First-principles data

Compound & Symmetry & Functional & Volume [Å³/atom] & measured \\
\hline
face-centered cubic cobalt metal & - & PBE & 11.0 & volume = 11.13 Å³/atom (291 K, diffraction) \\
PtOSe & P3m1 & rVV10 & 15.8 & - \\
Hf4N3 & I4/mmm & r2SCAN & 13.2 & - \\
LiS (lithium persulfide) & P6_3/mmc & r2SCAN+rVV10 & 16.1 & - \\
TaNb3AsP3 & Cm & r2SCAN & 16.3 & - \\
Ta4Nb2N3 & Cm & MACE-MPA-0 (machine-learned potential) & 13.6 & - \\
Cd2ZnS2Se & I-4m2 & PBEsol & 23.7 & - \\
CoFe & R-3m & PET-OMat-S (machine-learned potential) & 11.5 & CoFe (Pm-3m): volume = 11.66 Å³/atom (diffraction) \\